DFT results

m-hafnia, +1% (010) biaxial strain by LDA (remark: doubtful) -> directionally averaged hole effective mass (harmonic mean) 2.362 m_0
InGaMgO4 in R3m, +3% biaxial strain in the (0001) plane by LDA -> calculated smallest direct gap 1.964 eV
Nb₅HfCN₅ in P3m1, at p = 8 GPa by PW91 -> DOS within ~0.4 eV of E_F 0.400 states/eV per atom
HfZrSn2S8 in P3m1, +1.6% biaxial strain in the (0001) plane by LDA -> directionally averaged hole effective mass (harmonic mean) 0.730 m_0, strain energy 5.099 meV per atom, direction-averaged in-plane stress σ_ip (positive for tension) 2.493 GPa
Sn₃SSe₅ in P3m1 by PET-OMat-S+D3(BJ) (machine-learned potential) -> V/N 25 Å³ per atom
PbSnCdCl₆ in P312 by PBEsol -> calculated E_gap 1.7 eV
WSSe, free-standing 2D crystal, -1% equibiaxial in-plane strain by PBE -> calculated smallest direct gap 1.837 eV
HgCd₄Se₅ in I-4 by MACE-MPA-0 (machine-learned potential) -> formation enthalpy -0.6 eV per atom
Ge₃C₅ in P-43m by PW91 -> electron effective mass m* 0.35 m_0
KNaGeF6 in F-43m, -1% biaxial strain in the (001) plane by GW (G₀W₀@PBE) -> calculated E_gap 10.4 eV
Sc₂Ge₂Te₅ in P-3m1 by PBEsol0 -> calculated E_gap 1.7 eV
Li2VF6 in P-3m1 by PBE -> spin polarisation near the Fermi level 100 %, maximum spin magnetic moment on a single atom 1.089 μ_B
beryllium silicon nitride (BeSiN₂) in P-6m2 by PBE (remark: doubtful; without LO-TO splitting) -> highest optical phonon frequency at Γ 1026 cm-1
barium aluminum tantalate (Ba₂AlTaO₆) in P4/mmm by SevenNet-l3i5 (machine-learned potential) (remark: without LO-TO splitting) -> highest optical phonon frequency at Γ 669 cm-1
lithium chloride (LiCl) in P6₃mc by PBE -> V/N 21 Å³ per atom [expt.: LiCl (Fm-3m): volume = 17.00 Å³/atom (diffraction)]
HfMoN2 in P-6m2 by MACE-MPA-0 (machine-learned potential) -> bulk elastic modulus 280 GPa